Simulation summary

SnGe3 (P3m1), +0.8% (0001) biaxial strain by PBEsol => volume 26.0 Å³/atom
CdNa2Ge (F-43m) by r²SCAN+SOC (remark: without LO-TO splitting) => highest zone-center phonon 198 cm-1
ScGa2AlO6 (R3), -2.25% biaxial strain in the (0001) plane by PBE => electron effective mass 0.40 m_e
zinc-blende HgSe (F-43m) by PBE+D3 => bulk modulus 48 GPa [experiment: bulk modulus = 51.7 GPa (zincblende)]
ReMoTe4 (P-6m2) by r²SCAN+rVV10 => magnetic moment 0.16 μB/atom
Y2CdP2Br2 (R3m) by HSE06 => computed band gap 1.19 eV
Ga7InP5As3 (Cm) by r2SCAN => electron effective mass 0.08 m_e
Sn3Pt2 (P63/mmc) by r2SCAN => volume 21.6 Å³/atom [experiment: volume = 21.08 Å³/atom (diffraction)]
TiWTa3C5 (Imm2) by WC => density of states within about 0.2 eV of the Fermi level 0.342 states/eV per atom
Sn2S3Se (P3m1) by PBE+D3(BJ) => lattice constant a 3.709 Å, lattice constant c 11.78 Å, density 4.884 g/cm³, mean distance to the nearest neighbour 2.612 Å
wurtzite CdSe (P63mc), +1% uniaxial strain along [0001] by LDA => computed band gap 0.43 eV [experiment: unstrained CdSe (P63mc): band gap = 1.8 eV (0 K)]
1T-HfSe2 (P-3m1), pressurized to 4 GPa by vdW-DF-cx => volume 22.3 Å³/atom